Computed values

CsSc3Th2Se6 (R-3m) by r2SCAN => B_0 68 GPa
Sc4V3SiO16 (C222) by r2SCAN+U => B_0 164 GPa
SrIrO3 (P6322) by r2SCAN => B_0 101 GPa; vs experimental value: SrIrO3 (Pnma): bulk modulus = 187.1 GPa
Sc3BiAs (P4/nmm) by r2SCAN => B_0 74 GPa
Ca3Ga2Te2O12 (P1) by r2SCAN => B_0 159 GPa
Mg2Cd3TeS4 (I-4m2) by r2SCAN+rVV10 => B_0 57 GPa
Na2TaW5N8 (P3m1) by r2SCAN => B_0 250 GPa
Cu6PdO8 (Immm) by r2SCAN => B_0 132 GPa